DFT results

crystal & symmetry & theory & N(E) within ~0.2 eV of EF [states/eV per atom] & mean magnitude of the group velocity on the Fermi surface [10⁵ m/s] & spin polarisation of the electronic states near the Fermi level [%] & highest spin moment of any atom [μ_B] & measured \\
\hline
γ′-trinickel aluminide & Pm-3m & PBE & 0.861 & 2.437 & -42.83 & 0.272 & ordered moment 0.075 μB (cubic Cu3Au type (L1_2), for Ni, magnetisation) \\